DFT (PBEsol) predicts that FeNiB<sub>2</sub> in #38 (+1% isotropic strain within the (001) plane) has a mean atomic volume of 8 Å^3/atom.

DFT-LDA gives Sn<sub>3</sub>PbSe<sub>2</sub>Te<sub>2</sub> in #139 (-1.5% isotropic strain within the (001) plane) a mean atomic volume of 28 Å^3/atom.

DFT (PBE) gives SrTiO<sub>3</sub> in #99 a mean atomic volume of 12 Å^3/atom. Experiment gives SrTiO3 (Pm-3m) a volume of 11.91 Å³/atom (diffraction).

DFT (PBEsol) gives ScAl<sub>3</sub>N<sub>4</sub> in #156 (under 16 GPa) an effective mass of electrons of 0.84 mₑ.

PET-OMat-S (machine-learned potential) predicts that GaAlAsSb in #160 has a polycrystalline shear modulus in the Voigt-Reuss-Hill approximation of 31.09 GPa, an E<sub>Hill</sub> of 77.74 GPa, an elastic stiffness constant C<sub>11</sub> of 95.32 GPa, an elastic stiffness constant C<sub>12</sub> of 29.96 GPa, an elastic stiffness constant C<sub>13</sub> of 26.96 GPa and an elastic stiffness constant C<sub>33</sub> of 109.0 GPa.

DFT (PBE) gives CoAuIn<sub>2</sub> in #65 (+1% isotropic strain within the (100) plane) a longest Au bond length in the first coordination shell of 2.886 Å and an ε<sub>⊥</sub> (normal to the (100) plane) of -0.767 %.

SevenNet-l3i5 (machine-learned potential) predicts that Ca<sub>5</sub>OSe<sub>4</sub> in #139 has a formation energy from the elements of -2.1 eV/atom.

DFT (PBE) gives TiTaRe2 in Pmmm (+2% biaxial strain in the (010) plane, other dimensions held) a near-Fermi-level density of states (DOS, window half-width ≈ 0.2 eV) of 0.518 states/eV per atom.

rVV10 gives Ti<sub>2</sub>CS<sub>2</sub> in #139 a wavenumber of the lowest-lying optical phonon at the Brillouin zone centre (negative if imaginary) of 138.0 1/cm.

HSE06@PBE gives 6H-ZnS in P63mc (-4.5% biaxial strain in the (0001) plane) a calculated smallest direct gap of 3.164 eV. As measured, unstrained ZnS (6H, P63mc) has a band gap of 3.84 eV.

DFT (PBEsol) predicts that LiCrPBr in #156 has a mean atomic volume of 17 Å^3/atom.

hybrid DFT (HSE06) gives GeSiO<sub>4</sub> in #65 (+1.5% uniaxial deformation along [100]) a calculated smallest direct gap of 4.293 eV.

DFT (PBE) predicts that In3Ga3WO12 in R3 (+1% biaxial strain in the (0001) plane) has an E(ε) − E(0) of 0.885 meV/atom and an average in-plane stress (tensile positive) of 1.410 GPa.

PET-OMAD-S (machine-learned potential) gives CsLaS<sub>2</sub> in #166 (+3% isotropic strain within the (0001) plane) an E(ε) − E(0) of 11.54 meV/atom and an average in-plane stress (tensile positive) of 1.852 GPa.

RPBE predicts that CoCu<sub>3</sub> in #166 (remark: doubtful: it includes the strain energy of another functional's geometry) has a formation energy from the elements of 0.1 eV/atom.

DFT-LDA gives Pb2ZrTiO6 in Pmm2 (-2.25% biaxial strain in the (100) plane, other dimensions held) a calculated smallest direct gap of 2.290 eV.